Calculated properties

PBE+D3(BJ)-ATM run on rock-salt TiN [Fm-3m], -0.75% biaxial strain in the (001) plane finished: lowest optical phonon at the zone centre (negative if imaginary) = 521.5 cm⁻¹
PET-OMAD-S (machine-learned potential) run on monoclinic W2VSi3 [Cm, No. 8] finished: shear modulus (Hill average) = 113.6 GPa, Young's modulus (Hill average) = 288.3 GPa, Poisson's ratio (Hill average) = 0.269, longitudinal speed of sound in a polycrystal = 5.977 km/s, transverse speed of sound in a polycrystal = 3.360 km/s, elastic Debye temperature = 463.7 K
PBE0@PBE run on Sn3S5Se [P3m1], +1.5% biaxial strain in the (0001) plane, other dimensions held finished: theoretical smallest direct gap = 2.537 eV
LDA run on orthorhombic ordered Na0.25Cs0.75H [Pmmm, No. 47] finished: volume = 25.1 Å³ per atom
GGA-PBE run on Hf2ZrTiO8 [Cm], +3% uniaxial strain along [001], other dimensions held finished: hole mass (harmonic mean over directions) = 3.016 m_e
LAK run on tetragonal WMoN [I41md, No. 109] finished: density of states within about 0.2 eV of the Fermi level = 0.563 states/eV per atom
GGA-PBEsol run on hexagonal ordered MnSe0.5Te0.5 [P-6m2, No. 187], in the unit cell of Mn2STe finished: theoretical band gap = 0.00 eV; vs experiment: MnSe0.5Te0.5 (alloy, P63mc): band gap 2.7 eV (film, UV-visible optical transmission)
r²SCAN run on monoclinic InSc5N6 [Cm, No. 8] finished: mean distance from the Sc site to its 4 nearest neighbours = 2.172 Å
GGA-PBE run on cubic barium titanate [Pm-3m, No. 221] finished: bulk modulus = 163 GPa; vs experiment: bulk modulus 200 GPa (cubic perovskite)
GGA-PBE run on K2PtC2 [P-3m1], +5.4% shear strain between [11-20] and [1-100] finished: lowest optical phonon at the zone centre (negative if imaginary) = 51.64 cm⁻¹
GW (G0W0 from PBE) run on wurtzite indium phosphide [P63mc, No. 186] finished: theoretical smallest direct gap = 1.340 eV; vs experiment: InP (P63mc): band gap 1.42 eV (nanostructure, 300 K, photoluminescence)
r²SCAN run on hexagonal WZrS2Te2 [P-6m2, No. 187], (0001) biaxial strain, ε = +1% finished: density of states within about 0.2 eV of the Fermi level = 0.470 states/eV per atom